Formula; Symmetry; Case; Theory; Remark; Result; expt.
Rb₂SeCl₄Br₂; #139; -; r2SCAN meta-GGA; -; static dielectric constant 8.1; -
ordered Mg₀.₅Hg₀.₅Se; #31; -; HSE06 hybrid DFT; -; enthalpy of formation -0.79 eV/atom; -
ordered LiBeP₀.₅Sb₀.₅; #99; using the Li₂Be₂PAs cell parameters; M06-2X; -; calculated bandgap energy 2.87 eV; -
ordered Mg₀.₂₅Zn₀.₇₅SnAs₂; #1; -; vdW-DF3-opt2; doubtful: it includes the strain energy of another functional's geometry; enthalpy of formation -0.17 eV/atom; -
Cs₂PdH₄; #136; ε_[001] = +2.4%, uniaxial; DFT (PBEsol); -; "lowest optical phonon frequency at Γ (imaginary shown as negative) 30.69 cm^-1; mean electronic dielectric constant ε∞ 3.027; n∞ (orientational average) 1.740; birefringence (ne − no) 0.025"; -
ordered In₀.₂₅Ga₀.₂₅Al₀.₅N; #82; (001) in-plane biaxial strain of -1.5%; HSE06 hybrid DFT; -; calculated bandgap energy 3.38 eV; -
ordered Na₀.₇₅Li₀.₂₅Cl₀.₅I₀.₅; #5; -; r2SCAN+D3(BJ); -; CBM effective mass 0.40 mₑ; -
MgZn3S2Te2; C2; +1.6% uniaxial strain along [100], other dimensions held; evGW0@r2SCAN; -; calculated minimum vertical band gap 3.005 eV; -
In₂CoNiSb₂; #160; (101̄0) in-plane biaxial strain of -1%; PET-OMat-S (machine-learned potential); -; lowest optical phonon frequency at Γ (imaginary shown as negative) 74.21 cm^-1; -
ScLiS2; R3m; -; r2SCAN meta-GGA; -; "mass per unit volume 2.428 g/cm3; mean nearest-neighbour distance 2.452 angstrom; lattice constant a 3.706 angstrom; unit cell dimension c 20.01 angstrom; mean bond length between the Li site and its 4 nearest neighbours 2.502 angstrom"; -
In2AsSb; I-42d; -; vdW-DF2; -; enthalpy of formation -0.17 eV/atom; -
InAl₂AsP₂; #156; -; r2SCAN meta-GGA; -; CBM effective mass 0.34 mₑ; -
wurtzite InN; P63mc; -; PET-OMAD-S+D3(BJ) (machine-learned potential); -; volume per atom 15.2 Å3/atom; volume 15.39 Å³/atom (diffraction)
Ba₄GeS₅; #79; -; HSE06 hybrid DFT; -; calculated bandgap energy 2.85 eV; -
MoNi; P21/m; -; DFT (PBEsol); -; "longitudinal acoustic velocity (polycrystalline average) 6.084 km s⁻¹; polycrystalline transverse sound velocity 2.854 km s⁻¹; Debye temperature (elastic) 409.9 K"; -
PbZnTe2; P-4m2; -; EV93; -; CBM effective mass 0.96 mₑ; -